When Zr2SiGe (Pmmm) is calculated with PBE, the mean atomic volume is 19 Å3/atom. We ran PET-OMat-S (machine-learned potential) on Mg3Hg3Zn2Se8 (Cmm2) and found that its mean atomic volume is 27 Å3/atom. When NaPSeTe (P3m1, #156) is calculated with PBEsol, the mean atomic volume is 31 Å3/atom. When PtPdSi2 (Pmn21) (at 12 GPa) is calculated with r2SCAN, the mean atomic volume is 14 Å3/atom. We ran vdW-DF on MoReS4 (P-6m2) and found that its mean atomic volume is 20 Å3/atom. We ran r2SCAN+rVV10 on B1 lithium chloride and found that its mean atomic volume is 16 Å3/atom. Measurements on it find a volume of 17.00 Å³/atom (diffraction). When ordered Hf$_{0.25}$Zr$_{0.75}$Se$_{2}$ (P$\bar{3}$m1, #164) is calculated with MACE-MPA-0+D3(BJ) (machine-learned potential), the mean atomic volume is 24 Å3/atom. We ran WC on MgCu$_{2}$O$_{4}$ (I4$_{1}$/a, #88) (under 6 GPa pressure) and found that its mean atomic volume is 9 Å3/atom.